First-principles data

compound & symmetry & lab value & functional & remark & bulk modulus [GPa] \\
\hline
MnMoNbTa & #99 & - & PET-OMat-S (machine-learned potential) & - & 217 \\
Ge₄Hf₂Ti₃ & #14 & - & PET-OMAD-S (machine-learned potential) & - & 131 \\
AgCa₃Mg₂ & #123 & - & DFT-PBEsol & - & 30 \\
CuAgTlAlS4 & I-4 & - & DFT (r2SCAN) & - & 67 \\
Br₄K₂Te & #139 & - & PBEsol+D3 & - & 13 \\
Co₅CuTi₂ & #139 & - & EAM (force field) & - & 145 \\
ordered IrSbTe₀.₅S₀.₅ & #4 & - & MACE-MPA-0+D3(BJ) (machine-learned potential) & - & 153 \\
CNNb₂Zr₂ & #99 & - & HSE12+SOC & - & 205 \\
C₃LaSe₃Y₅ & #8 & - & PET-OMat-S (machine-learned potential) & - & 91 \\
AsTiZr & #139 & - & PET-OMAD-S (machine-learned potential) & - & 127 \\
Ag4Zn4In3Ga & P3m1 & - & PET-MAD-S 1.6 (machine-learned potential) & - & 66 \\
Cd₅S₅SeZn & #3 & - & DFT-PBEsol & - & 62 \\
Al₅As₆Ga₃In₄P₆ & #1 & - & PET-OMAD-S+D3(BJ) (machine-learned potential) & - & 73 \\
CaLa₃Pt₂ & #26 & - & DFT (r2SCAN) & - & 51 \\
Ca₂NiPdSr₆ & #38 & - & DFT-PBEsol & - & 18 \\
Al2S3 & Cmc21 & - & rVV10 & - & 45 \\
CoFe₇ & #225 & - & DFT-PBEsol & doubtful & 228 \\
HLi₂PSr & #63 & - & DFT (r2SCAN) & - & 43 \\
Cd4LaLi & Pmma & - & PET-OMAD-S (machine-learned potential) & - & 47 \\
AlGa₂HfNiRu₂Ti₂ & #38 & - & PET-OMat-S (machine-learned potential) & - & 149 \\
ordered Ba₀.₂₅Sr₀.₅Ca₀.₂₅O & #123 & - & rigid-ion Morse (force field) & - & 74 \\
Ir₅MoV₄ & #123 & - & PET-MAD-S 1.6 (machine-learned potential) & - & 254 \\
Sb2SSe2 & Cm & - & rVV10 & - & 39 \\
Cd₃Mg₄MnS₄Te₄ & #8 & - & SevenNet-0 (machine-learned potential) & - & 43 \\
InSnSb & P63mc & - & DFT-PBEsol & - & 39 \\
VMo3Ru12 & Imm2 & - & DFT (r2SCAN) & - & 314 \\
ordered Ge₁.₅Si₁.₅C₄ & #160 & - & DFT-PBEsol & - & 212 \\
C₂N₅Ti₇ & #166 & - & GFN1-xTB (tight binding) & - & 242 \\
MnPt₅ & #12 & - & DFT (r2SCAN) & not the ground state & 236 \\
ordered LiAlSe₀.₅S₁.₅ & #5 & - & PET-MAD-S 1.6 (machine-learned potential) & - & 45 \\
potassium hydride & #225 & bulk modulus 15.6 GPa (powder, high-pressure X-ray diffraction) & DFT (LDA) & - & 18 \\
Co₇Ru₅ & #156 & - & DFT-PBEsol & - & 268 \\